{"compound": "hexagonal UCuGa", "space_group": "P6_3/mmc", "method": "r2SCAN", "computed band gap [eV]": 0.00}
{"compound": "(11-20) rhombohedral CsCrSe2 surface", "space_group": "R-3m", "system": "7.7-Å-thick slab", "method": "HSE06", "computed band gap [eV]": 1.13}
{"compound": "trigonal Ba3Bi2", "space_group": "P-3m1", "method": "PBEsol", "remark": "doubtful: the gap is so narrow that the bands may be crossed or inverted", "computed band gap [eV]": 0.10}
{"compound": "trigonal RbIrPoO6", "space_group": "P312", "method": "LDA", "computed band gap [eV]": 0.00}
{"compound": "(010) monoclinic ScBi3S6 surface", "space_group": "P2_1/m", "system": "7.7-Å-thick slab", "method": "HSEsol+SOC", "computed band gap [eV]": 1.54}
{"compound": "monoclinic CaMoO4", "space_group": "P2/c", "method": "HSE06", "computed band gap [eV]": 4.36, "experiment": "CaMoO4 (tetragonal scheelite, I41/a): band gap = 3.79 eV (powder, UV-vis diffuse reflectance)"}
{"compound": "(001) cubic AuZn surface", "space_group": "P2_13", "system": "5.0-Å-thick slab", "method": "HISS+SOC", "computed band gap [eV]": 0.00, "experiment": "bulk AuZn (CsCl type, Pm-3m): band gap = 0 eV (a metal, no gap)"}
{"compound": "V4Rh5", "system": "(100) thin film, ~8 Å thick ({110} of the parent cubic lattice)", "method": "PBEsol", "computed band gap [eV]": 0.00}